Simulation summary

We ran GFN1-xTB (tight binding) on 24R-SiC [#160] (-1.5% biaxial strain in the (0001) plane) and found that its theoretical minimum direct energy gap is 2.825 eV. As measured, unstrained SiC (cubic, F-43m) has a smallest direct gap of 6.0 eV (300 K).
When ordered Hg₀.₂₅Zn₀.₇₅S₀.₅Se₀.₅ [#8] (-0.75% uniaxial strain along [100]) is calculated with HSE06@PBE, the theoretical minimum direct energy gap is 1.427 eV.
We ran GLLB-SC on ordered Cd₀.₅Zn₀.₅S₀.₂₅Se₀.₇₅ [#6] and found that its theoretical minimum direct energy gap is 1.871 eV.
When ordered W₀.₂₅Mo₀.₇₅S₁.₅Se₀.₅ [#6] is calculated with GLLB-SC, the theoretical minimum direct energy gap is 1.802 eV.
When Cd1 S1 Se4 [#31] is calculated with HSE06@PBE, the theoretical minimum direct energy gap is 1.450 eV.
When Lu1 O7 Si2 Y1 [#12] is calculated with HSE06@PBE, the theoretical minimum direct energy gap is 6.635 eV.
We ran PBEsol on ordered CaZr₀.₅Ti₀.₅O₃ [#225] and found that its theoretical minimum direct energy gap is 2.476 eV.
When Ba1 O3 Ti1 [#87] is calculated with LDA+U, the theoretical minimum direct energy gap is 2.658 eV. When Ba1 O3 Ti1 (tetragonal, P4mm) is measured, the smallest direct gap is 3.13 eV (single crystal, 298 K, from k^2 extrapolation, optical absorption edge).
When Cd2HgSe3 [I-4m2] (on the lattice of Cd2HgS3) is calculated with PBE+D3(BJ), the theoretical minimum direct energy gap is 0.220 eV.
We ran revPBE+D3(BJ)+U on Au1 Li1 O1 [#139] and found that its theoretical minimum direct energy gap is 1.557 eV.
When Al1 Ga1 O3 [#148] is calculated with HSE06@PBE, the theoretical minimum direct energy gap is 5.950 eV. Experiment gives Al1 Ga1 O3 (alloy, R-3c) a band gap of 6.45 eV (film, XPS energy-loss onset).
We ran PBE on marcasite-type RuAs2 [Pnnm] and found that its theoretical minimum direct energy gap is 0.778 eV.
We ran PBE0@PBE on Bi1 Ge1 Sb3 Te7 [#156] (+1.5% biaxial strain in the (0001) plane, other dimensions held) (remark: doubtful: the step to a band edge, which was taken from another method's bands, may not hold here) and found that its theoretical minimum direct energy gap is 1.106 eV.
When Cl3 K2 Na1 [#139] is calculated with GW (G0W0@PBE), the theoretical minimum direct energy gap is 7.701 eV.
We ran HSE06 on ordered Ti₀.₅Zr₀.₅O₂ [#166] and found that its theoretical minimum direct energy gap is 3.454 eV. In the lab, Ti0.5Zr0.5O2 (alloy, Pbcn) shows a band gap of 3.65 eV (diffuse reflectance at room temperature).
We ran HSE06 on Hf1 Pt1 Se8 Sn2 [#12] and found that its theoretical minimum direct energy gap is 0.748 eV.
We ran LDA on Ga3AlO6 [Cm] (+2% uniaxial strain along [010], other dimensions held) and found that its theoretical minimum direct energy gap is 2.526 eV. As measured, Al0.5Ga1.5O3 (alloy, monoclinic beta, C2/m) has a band gap of 5.15 eV (film, XPS energy loss onset).
When β-Ge₃N₄ (+2.4% uniaxial strain along [0001], other dimensions held) is calculated with HSE06@PBE, the theoretical minimum direct energy gap is 3.076 eV.
When ordered Hf₀.₅Ti₀.₅Cl₄ [#3] is calculated with r²SCAN, the theoretical minimum direct energy gap is 2.726 eV.
We ran HSE06@PBE on Ba2 Cl1 P1 [#166] (+1.6% uniaxial strain along [11-20], other dimensions held) and found that its theoretical minimum direct energy gap is 1.853 eV.
We ran GW (G0W0@PBE) on SiGe [P3m1] (+0.8% biaxial strain in the (0001) plane) (remark: doubtful: the step to a band edge, which was taken from another method's bands, may not hold here) and found that its theoretical minimum direct energy gap is 0.848 eV.
We ran HSEsol on Y2Sc2InGa2N7 [Imm2] and found that its theoretical minimum direct energy gap is 2.221 eV.
When H6 Hf3 O4 Pb1 [#225] (at 12 GPa) is calculated with mBJ, the theoretical minimum direct energy gap is 2.764 eV.
When ordered In₀.₅Al₀.₅P₀.₅As₀.₅ [#25] (+1% uniaxial strain along [001]) is calculated with PBEsol, the theoretical minimum direct energy gap is 0.985 eV.
We ran r²SCAN on ordered Sc₀.₅Al₀.₅N [#166] and found that its theoretical minimum direct energy gap is 1.950 eV.
When Nb1 O5 Ta1 [#26] (-4.5% uniaxial strain along [100]) is calculated with PBEsol, the theoretical minimum direct energy gap is 1.861 eV.
We ran r²SCAN+D3(BJ)-ATM on stishovite (SiO₂) [#136] and found that its theoretical minimum direct energy gap is 6.596 eV. Experimentally, it has an optical gap of 8.75 eV (single crystal, 290 K, optical absorption threshold).
We ran B3LYP on SnPb4SSe4 [I4mm] and found that its theoretical minimum direct energy gap is 0.902 eV.
When Mg6S3Te2Se [P31m] (+1% biaxial strain in the (0001) plane) is calculated with mBJ, the theoretical minimum direct energy gap is 3.195 eV.
When TiSiO4 [P2] is calculated with AM05, the theoretical minimum direct energy gap is 3.995 eV.
When Bi1 Li6 P1 [#187] (+0.75% biaxial strain in the (0001) plane) is calculated with GW (G0W0@PBE), the theoretical minimum direct energy gap is 1.782 eV.
We ran HSE06@PBE on Hf1 O8 Si3 [#12] (+2.25% shear strain between [010] and [100]) and found that its theoretical minimum direct energy gap is 5.507 eV.